DFT results

Experimentally, LaTiO3 (Pm-3m) has a volume of 12.05 Å³/atom (diffraction). According to GGA-PBE, LaTiO3 in I4/mcm has a mean atomic volume of 12.4 Å^3/atom.

At the GFN1-xTB (tight binding) level, NbW₃Se₈ in P-6m2 shows a mean atomic volume of 18.6 Å^3/atom.

At the PBE+D3(BJ) level, BiSbTe2 in P3m1 (-1.2% biaxial strain in the (0001) plane) shows a mean atomic volume of 32.0 Å^3/atom.

At the PET-OMat-S (machine-learned potential) level, Co₂Ni₂GeSi₃ in Pm shows a mean atomic volume of 12.3 Å^3/atom.